{"compound": "barium silver titanium fluoride BaAg2TiF8", "space_group": "P2/m", "system": "biaxially strained by -1.5% in the (100) plane", "method": "HSE06 hybrid DFT", "calculated smallest direct gap [eV]": 3.673}
{"compound": "aluminum thallium phosphide AlTlP2", "space_group": "I-42d", "method": "HSE03", "calculated smallest direct gap [eV]": 1.546}
{"compound": "GeSi4", "space_group": "Imm2", "method": "HSE06 hybrid DFT", "calculated smallest direct gap [eV]": 1.357}
{"compound": "BiAlO3", "space_group": "Cm", "system": "on the lattice of BiGaO3", "method": "r2SCAN+D4", "calculated smallest direct gap [eV]": 3.369}
{"compound": "SnGeO4", "space_group": "P-421m", "method": "BLYP", "calculated smallest direct gap [eV]": 0.362}
{"compound": "ScGaAlN3", "space_group": "Imm2", "system": "-2% biaxial strain in the (001) plane", "method": "DFT-LDA", "calculated smallest direct gap [eV]": 1.638}
{"compound": "Zn4SSe3", "space_group": "Cm", "method": "HSE06 hybrid DFT", "calculated smallest direct gap [eV]": 2.564}
{"compound": "InAl2BN4", "space_group": "P-42m", "system": "biaxially strained by +1% in the (001) plane", "method": "HSE06 hybrid DFT", "calculated smallest direct gap [eV]": 3.203}
{"compound": "Ga6PAs5", "space_group": "C222", "system": "lattice fixed to that of Al6PAs5", "method": "r2SCAN+D3(BJ)-ATM", "calculated smallest direct gap [eV]": 1.200}
{"compound": "Rb4HCl3", "space_group": "Cmmm", "system": "under 4 GPa pressure", "method": "M11", "calculated smallest direct gap [eV]": 9.618}
{"compound": "magnesium zinc sulfide Mg2Zn3S5", "space_group": "R3m", "method": "M08-SO", "calculated smallest direct gap [eV]": 5.373}
{"compound": "zinc gallium oxide Zn2Ga2O5", "space_group": "R3m", "method": "DD-r2SCANH+SOC", "calculated smallest direct gap [eV]": 4.017}
{"compound": "cadmium tin nitride CdSnN2", "space_group": "I-42d", "method": "HSE06 hybrid DFT", "calculated smallest direct gap [eV]": 0.647}
{"compound": "ZnC4H4Se4", "space_group": "C2", "method": "r2SCAN meta-GGA", "calculated smallest direct gap [eV]": 2.051}
{"compound": "CuAu-type CuInS2", "method": "HSE06 hybrid DFT", "calculated smallest direct gap [eV]": 1.165, "lab value": "CuInS2 (chalcopyrite, I-42d): band gap 1.5 eV (298 K)"}
{"compound": "Cs2GeP2", "space_group": "Ibam", "system": "biaxially strained by -1.2% in the (100) plane", "method": "HSEsol+SOC", "calculated smallest direct gap [eV]": 2.365, "E_strained − E_unstrained [meV atom⁻¹]": 1.789, "average in-plane stress (tensile positive) [GPa]": -0.729}
{"compound": "Ba2Te2SeS", "space_group": "P1", "method": "evGW0@r2SCAN", "calculated smallest direct gap [eV]": 2.269}
{"compound": "scandium aluminum nitride ScAlN2", "space_group": "P3m1", "system": "under 5 GPa pressure", "method": "GLLB-SC", "calculated smallest direct gap [eV]": 5.778}
{"compound": "hafnium selenide HfSe2", "space_group": "R-3m", "system": "under 2 GPa pressure", "method": "HSE06+D3(BJ)", "calculated smallest direct gap [eV]": 2.145, "lab value": "HfSe2 (1T, P-3m1) at ambient pressure: smallest direct gap 2.02 eV (reflectivity)"}
{"compound": "MgZnSSe", "space_group": "R3m", "system": "+3% biaxial strain in the (10-10) plane", "method": "HSE06 hybrid DFT", "calculated smallest direct gap [eV]": 2.414}
{"compound": "GeSi2", "space_group": "P3m1", "method": "HSE06 hybrid DFT", "calculated smallest direct gap [eV]": 1.975}
{"compound": "Ga3AlPAs3", "space_group": "P3m1", "system": "+1% biaxial strain in the (0001) plane", "method": "r2SCAN meta-GGA", "calculated smallest direct gap [eV]": 1.138}
{"compound": "sodium zinc arsenide NaZnAs", "space_group": "P4/nmm", "method": "HSE06 hybrid DFT", "calculated smallest direct gap [eV]": 1.204}
{"compound": "yttrium aluminum oxide YAlO3", "space_group": "R-3c", "system": "under biaxial strain of +2.4% in the (0001) plane, other dimensions fixed", "method": "B3PW91", "calculated smallest direct gap [eV]": 6.818}